Computed values

[PET-OMat-S (machine-learned potential)] Pt2Ni2GeSi3 (space group Pm, no. 6): volume per atom = 14.2 A^3/atom
[GGA-PBEsol] strontium hafnium tantalum oxide (SrHfTa2O8) (space group Cm, no. 8), (001) in-plane biaxial strain of -1.5%: computed E_g = 3.15 eV
[AM05] Ca-Cd-Al compound CaCdAl (space group P-62m, no. 189): density of states within about 0.2 eV of the Fermi energy = 0.574 states/eV per atom
[r²SCAN] barium titanium lead oxide (Ba2TiPbO6) (space group Amm2, no. 38), (001) in-plane biaxial strain of +0.75%: maximum first-shell bond length around titanium = 1.942 angstrom, strain along the (001) plane normal = -0.540 %
[PBE+D3(BJ)] ZrGeS3Se (space group P3m1, no. 156): formation energy from the elements = -0.91 eV per atom
[r²SCAN] yttrium bismuth aluminum oxide (YBiAl2O6) (space group P-3m1, no. 164): directionally averaged hole effective mass (harmonic mean) = 1.519 mₑ
[GGA-PBEsol] Ni-Sn compound NiSn (space group Pm-3m, no. 221): volume per atom = 15.7 A^3/atom; vs measured: NiSn (P63/mmc): volume = 18.18 Å³/atom (diffraction)
[GGA-PBEsol] hexagonal close-packed Y, uniaxial strain ∥ [11-20]: +1.5%: computed E_g = 0.00 eV; vs measured: unstrained Y (α, P63/mmc): band gap = 0 eV (a metal, no gap)
[PET-OMat-S (machine-learned potential)] Pb2SSe (space group R-3m, no. 166), pressure: 2 GPa: volume per atom = 27.4 A^3/atom
[PET-OMat-S (machine-learned potential)] AlB2-type ZrB2 (space group P6/mmm): formation energy from the elements = -0.99 eV per atom; vs measured: formation enthalpy = -322.6 kJ/mol (single crystal, 298.15 K, recommended value)
[MACE-MPA-0 (machine-learned potential)] cadmium lead selenide (CdPbSe2) (space group P-4m2, no. 115): softest optical mode frequency at q = 0 (negative if unstable) = 31.67 cm-1
[GGA-PBE] LiCaF3 (space group Pm-3m): softest optical mode frequency at q = 0 (negative if unstable) = -97.08 cm-1, direction-averaged optical dielectric constant = 2.428, mean long-wavelength refractive index = 1.558, extraordinary minus ordinary refractive index = 0.000
[PET-OMAD-S (machine-learned potential)] Sn2Si4C5Ge (space group Pm, no. 6): volume per atom = 13.2 A^3/atom
[GGA-PBEsol] yttrium carbide (YC2) (space group P6/mmm, no. 191): volume per atom = 9.6 A^3/atom; vs measured: YC2 (I4/mmm): volume = 13.95 Å³/atom (diffraction)
[GW (G0W0 from PBE)] barium titanium oxide (BaTiO3) (space group Amm2, no. 38): computed E_g = 4.05 eV; vs measured: BaTiO3 (tetragonal, P4mm): band gap = 3.3 eV
[GGA-PBEsol] lanthanum yttrium gallium oxide (LaYGa2O6) (space group I-42m, no. 121): formation energy from the elements = -2.77 eV per atom
[GGA-PBE] Mg-Pt-Ga compound Mg2PtGa (space group F-43m, no. 216): density of states within about 0.2 eV of the Fermi energy = 0.265 states/eV per atom, average electron speed at the Fermi level = 10.16 10⁵ m/s, Drude plasma energy ħω_p averaged over directions = 6.735 eV, mean ρ_0 × λ over crystal directions = 11.45 10⁻¹⁶ Ω m²
[GGA-PBE] hafnium titanium nitride (HfTiN2) (space group P4/mmm, no. 123), sheared by +4.5% between the [110] and [001] axes: density of states within about 0.4 eV of the Fermi energy = 0.382 states/eV per atom, strain energy = 9.700 meV atom⁻¹, shearing stress = 6.237 GPa
[GGA-PBE] scandium gallium oxide (ScGaO3) (space group C2/m, no. 12), constrained to the LuGaO3 lattice: computed E_g = 2.95 eV
[CHGNet 0.3.0 (machine-learned potential)] L12-ordered Fe3Pt, (001) in-plane biaxial strain of +1%: softest optical mode frequency at q = 0 (negative if unstable) = -46.40 cm-1
[GGA-PBE] sodium copper bromide (NaCuBr2) (space group P4/mmm, no. 123): volume per atom = 23.0 A^3/atom
[PBE+U] Ca-Mg-Sc compound CaMg4Sc (space group F-43m, no. 216): density of states within about 0.2 eV of the Fermi energy = 0.843 states/eV per atom
[GGA-PBEsol] Ba-Ag compound Ba3Ag2 (space group R-3, no. 148), ε = +2% along [11-20], all other strain components zero: density of states within about 0.4 eV of the Fermi energy = 0.909 states/eV per atom, strain energy = 0.999 meV atom⁻¹, uniaxial normal stress (compression negative) = 0.474 GPa
[GGA-PBE] Mg-Tb-Fe-Al compound Mg4Tb2Fe3Al5 (space group Ama2, no. 40): volume per atom = 18.4 A^3/atom
[GGA-PBEsol] Mn-Fe-Ni compound MnFeNi2 (space group I-4m2, no. 119), uniaxial strain ∥ [100]: +0.75% (remark: not the ground state; doubtful: the cells may be in different spin or electronic states, so their differences needn't come from the stated change): volume per atom = 11.2 A^3/atom
[GGA-PBEsol] In5PAs4 (space group I-4, no. 82), (001) in-plane biaxial strain of -2%: strain along the (001) plane normal = 2.212 %
[SCAN] mercury zinc sulfide (HgZnS2) (space group Cm, no. 8), uniaxial strain ∥ [010]: -3%: directionally averaged hole effective mass (harmonic mean) = 0.281 mₑ
[GGA-PBE] Bi2Al4O9 (space group Pbam), +2% uniaxial strain along [010]: a = 7.742 angstrom, length of lattice vector b = 8.407 angstrom, lattice parameter c = 5.746 angstrom, density = 5.949 g/cm^3, avg. NN distance r_NN = 1.872 angstrom, shortest Bi–neighbor distance in the first coordination shell = 2.177 angstrom; vs measured: Bi2Al4O9 (Pbam): a = 7.713, b = 8.114, c = 5.691 Å (diffraction, on the paper's own axes); unstrained Bi2Al4O9 (Pbam): density = 6.12 g/cm³
[GGA-PBE] TiNbGe2Si2 (space group C2), +2.25% shear strain between [100] and [010]: density of states within about 0.2 eV of the Fermi energy = 0.295 states/eV per atom, strain energy = 2.406 meV atom⁻¹, shearing stress = 2.267 GPa
[GGA-PBEsol] SnSiO4 (space group P21, no. 4), (010) in-plane biaxial strain of -0.5%: a = 5.304 angstrom, length of lattice vector b = 4.243 angstrom, lattice parameter c = 7.769 angstrom, density = 4.004 g/cm^3, avg. NN distance r_NN = 1.744 angstrom, shortest Sn–neighbor distance in the first coordination shell = 1.938 angstrom
[MS2] NbSSe, atomically thin sheet: computed E_g = 0.00 eV
[GGA-PBE] Ge2Si (space group C2/m, no. 12), (001) in-plane biaxial strain of +0.5%: strain energy = 0.529 meV atom⁻¹, mean biaxial stress (tension positive) = 0.744 GPa